Calculated properties

[HSE06+D3(BJ)] TiZrSe3Te (No. 6), Te(Se)⁰ center (site 4 of 6), 24-atom cell, from the pure elements (remark: doubtful: it includes the strain energy of another functional's geometry): defect formation energy = 0.65 eV
[MS1] Au2YBa (No. 123): electronic density of states near the Fermi level (within about 0.4 eV) = 0.732 states/eV per atom
[r²SCAN+rVV10] Co9ThSi2 (No. 141), V(Si)⁰ center, 24-atom cell, from the pure elements (remark: doubtful: it includes the strain energy of another functional's geometry): defect formation energy = 2.62 eV
[BEEF-vdW] MnP-type WP, (110) surface plane, 8.4 Å film (remark: doubtful: it includes the strain energy of another functional's geometry): surface energy σ = 2.33 J/m^2
[r²SCAN] Ga6AuRu5 (No. 71), (001) surface plane, 6.4 Å film: surface energy σ = 1.87 J/m^2
[HISS] Sc2Se3 (No. 70), (010) surface plane, 5.4 Å film: calculated minimum direct band gap = 2.712 eV; vs experiment: bulk Sc2Se3 (Fddd): band gap = 2.13 eV
[PBEsol] Ir2USi2 (No. 139): electronic density of states near the Fermi level (within about 0.4 eV) = 1.367 states/eV per atom, maximum local spin moment = 1.615 μB; vs experiment: Ir2USi2 (CaBe2Ge2 type, P4/nmm): ordered moment = 0.1 μB (for U, neutron diffraction)
[PBEsol] AuPt2Ba6 (No. 162) (remark: without LO-TO splitting): maximum zone-center phonon frequency (no LO-TO splitting) = 103 1/cm
[MACE-MPA-0 (machine-learned potential)] NiI3 (No. 150): E_f = -0.13 eV per atom
[r²SCAN] Zr5RhZn4 (P4/mmm), (110) surface, 7.0 Å film: surface energy σ = 1.77 J/m^2
[PBEsol] TiHf6N7 (No. 148), N(i)⁰ center, 28-atom cell, from the pure elements (remark: doubtful): defect formation energy = 3.21 eV
[rev-vdW-DF2] 2H-CuScO2: calculated largest energy gap near the Fermi level = 2.398 eV, calculated energy separation between the highest filled and lowest empty states = 2.398 eV; vs experiment: CuScO2 (phase not stated): optical gap = 3.3 eV
[HSEsol] Zn4CdS5 (No. 44), (100) surface plane, 3.8 Å film: calculated energy gap = 3.70 eV; vs experiment: Zn4CdS5 (alloy, F-43m): band gap = 3.25 eV (film, 190 nm, optical absorption)
[PBEsol] Si5C3 (No. 156): electronic density of states near the Fermi level (within about 0.2 eV) = 0.217 states/eV per atom
[r²SCAN] TaW7 (R-3m), neutral B interstitial, 32-atom cell: maximum host-atom displacement = 0.360 Å
[HSEsol] MnAsS4 (C2/m), sheet, 2 layers: electronic density of states near the Fermi level (within about 0.2 eV) = 0.138 states/eV per atom, DOS spin polarization near EF = -15.19 %, maximum local spin moment = 3.143 μB
[HSE06] Cd4Hg3S6Se (P1), P substituting for S (site 6 of 6), 1 in 12 (remark: doubtful: it includes the strain energy of another functional's geometry): substitutional energy = 2.25 eV
[PBEsol] AlCuAg2 (No. 12): atomic volume = 14.9 Å³ per atom
[HSE06] Ag2CdGeTe4 (I-4): cell parameter a = 6.440 Å, c-axis length = 12.52 Å, crystal density = 5.827 g/cm3, ⟨dNN⟩ = 2.689 Å, mean separation ⟨d⟩ between tellurium and its 4 closest neighbors = 2.766 Å
[LDA] IrPt3Sb8 (R-3) (remark: doubtful): electronic density of states near the Fermi level (within about 0.4 eV) = 0.413 states/eV per atom
[r²SCAN+rVV10] Cr2TeO6 (P42/mnm), (001) surface, 4.6 Å film (remark: doubtful: it includes the strain energy of another functional's geometry): surface energy σ = 2.33 J/m^2
[HSE06] V2Pd5 (C2/c), (100) surface, 12.1 Å film (remark: doubtful: it includes the strain energy of another functional's geometry): surface energy σ = 1.44 J/m^2
[HSE06] zinc-blende BeSe (No. 216): cell parameter a = 5.144 Å; vs experiment: a = 5.139 Å (sphalerite, 298 K)
[r²SCAN] AgYSr2Se4 (No. 10), Y(Ag)⁰ center, 32-atom cell, from the pure elements: defect formation energy = -2.95 eV
[DD-RSH-CAM] delafossite AlAgO2 (No. 166), Rh(Ag) center, 1 in 7 (remark: doubtful): calculated largest energy gap near the Fermi level = 2.159 eV; vs experiment: undoped AlAgO2 (R-3m): optical gap = 3.6 eV (powder, diffuse reflectance)
[HISS] Mg2SSe (No. 122), (110) surface plane, 6.1 Å film: ionisation energy = 6.91 eV
[HSE03] W2NbSe6 (No. 8): electronic density of states near the Fermi level (within about 0.4 eV) = 0.309 states/eV per atom
[LDA] Rb2AgBiCl6 (I4/m), O substituting for Cl (4-fold site), 1 in 18 (remark: doubtful): calculated largest energy gap near the Fermi level = 1.686 eV
[PBEsol] Hf8Ga2C3N3 (P-3m1), neutral N vacancy (site 2 of 2), 48-atom cell: electronic density of states near the Fermi level (within about 0.4 eV) = 0.305 states/eV per atom
[DD-r²SCANH] Ca3AsP2 (No. 189), N(i)⁰ center, 36-atom cell: total spin moment ms of the cell = 1 μB, maximum local spin moment = 0.152 μB
[PBEsol] InAgSO (No. 10) (remark: doubtful: the cell and its end members may not have kept one structure): mixing energy relative to AgInO2 and AgInS2 in the R-3m structure = 103.5 meV atom⁻¹
[PET-OMat-S (machine-learned potential)] PtMo5Nb6 (No. 71), (001) surface plane, 6.8 Å film: surface energy σ = 2.76 J/m^2